SrSe4 (Cmmm) by PBEsol => V/N 27 Å3/atom
YSc2InN4 (Cmmm), +1% biaxial strain in the (001) plane by PBEsol => strain energy E$_s$ 2.893 meV per atom, mean in-plane stress σ$_∥$ (positive = tensile) 3.904 GPa
Sc$_3$GaP$_4$ (Pm) by LDA => DOS near E$_F$ (about ±0.2 eV) 0.100 states/eV per atom
BaMn2As2O (P4/mmm) by HSE06 => total magnetic moment per atom 0.0 μ_B/atom
rock-salt InAs (Fm-3m) by PBEsol => density ρ 6.979 g/cm³, average nearest-neighbour interatomic distance 2.826 angstrom, a-axis length 5.652 angstrom, mean As-site bond distance (CN = 6) 2.826 angstrom [experiment: InAs (phase not stated): density = 5.67 g/cm³ (single crystal, 4 K)]
tin(IV) oxide (Pbca), (001) in-plane biaxial strain of +1% by SevenNet-l3i5 (machine-learned potential) => V/N 12 Å3/atom [experiment: unstrained SnO2 (P42/mnm): volume = 11.91 Å³/atom (diffraction)]
Pd$_3$In$_2$S$_2$ (R$\bar{3}$m) by r2SCAN+D3(BJ) => V/N 19 Å3/atom
marcasite FeTe2 (Pnnm), at 3 GPa by PBEsol => θ$_D$^el 384.4 K
AuPbTeF (P4/nmm), under 6 GPa by LDA => V/N 19 Å3/atom
MgZn$_2$Te$_3$ (P$\bar{3}$m1) by r2SCAN => density ρ 6.073 g/cm³, average nearest-neighbour interatomic distance 2.890 angstrom, a-axis length 4.096 angstrom, c lattice constant 10.12 angstrom, mean Te-site bond distance (CN = 6) 2.905 angstrom
LaAgOSe (P4/nmm) by PBEsol => lowest zone-center optical phonon frequency (negative if imaginary) 47.13 cm-1
MnCo$_2$Ge (Fm$\bar{3}$m), (001) in-plane biaxial strain of -1.5% by HSE06 => theoretical bandgap energy 0.0 eV [experiment: unstrained MnCo2Ge (L21 Heusler, Fm-3m): band gap = 0 eV (metallic, no gap)]